DFT results

Within HSE06, CsTm₂Cu₃Se₅ [No. 63] (remark: 4f levels left out) is found to have a theoretical bandgap energy of 2.15 eV.
TbMn₄Al₈ [No. 139] was studied in r2SCAN (remark: 4f levels left out), where its theoretical bandgap energy equals 0.00 eV.
Within r2SCAN+rVV10, ReAlGe [P4/nmm] is found to have a theoretical bandgap energy of 0.37 eV.
Within evGW0, Mg₃ZnO₄ [No. 221] is found to have a theoretical bandgap energy of 5.47 eV.
Within HSE06, Ca2YRuO6 [Pc] is found to have a theoretical bandgap energy of 2.89 eV.
Within HSE06, BaHf4N6 [Cmcm] is found to have a theoretical bandgap energy of 1.20 eV.
MgFe₃Cr₈O₁₆ [No. 115] was studied in r2SCANh, where its theoretical bandgap energy equals 1.95 eV.
Within HSE06, InGeS3 [R-3] is found to have a theoretical bandgap energy of 1.97 eV.
As measured, As (amorphous) has a band gap of 1.18 eV (300 K). arsenic [No. 166] was studied in r2SCAN, where its theoretical bandgap energy equals 0.63 eV.
Within HSE06, KTiPSe5 [C2/m] is found to have a theoretical bandgap energy of 1.64 eV.
In₂GeS₄ [No. 12] was studied in DD-r2SCANH with spin-orbit coupling, where its theoretical bandgap energy equals 1.21 eV.
When Zn2PN3 (Cmc21) is measured, the band gap is 3.8 eV (powder, 295 K, diffuse reflectance). wurtzite-derived Zn₂PN₃ was studied in DD-RSH-CAM with spin-orbit coupling, where its theoretical bandgap energy equals 4.80 eV.
Cs₂MgS₂ [No. 72] was studied in HSE06, where its theoretical bandgap energy equals 3.72 eV.
In the lab, Lu0.5Sc0.5FeO3 (alloy, hexagonal, P63cm) shows a band gap of 1.75 eV (300 K, UV-Vis absorption). Within HSE06, LuFe₂ScO₆ [No. 143] is found to have a theoretical bandgap energy of 3.02 eV.
Within TASK, NbIBr₂Cl [No. 12] is found to have a theoretical bandgap energy of 1.31 eV.
Experimentally, Ca2Si5N8 (Cc) has an optical gap of 4.96 eV (roughly, at an unstated temperature, by diffuse reflection, on a powder). Within HSE06, Ca₂Si₅N₈ [No. 9] is found to have a theoretical bandgap energy of 4.67 eV.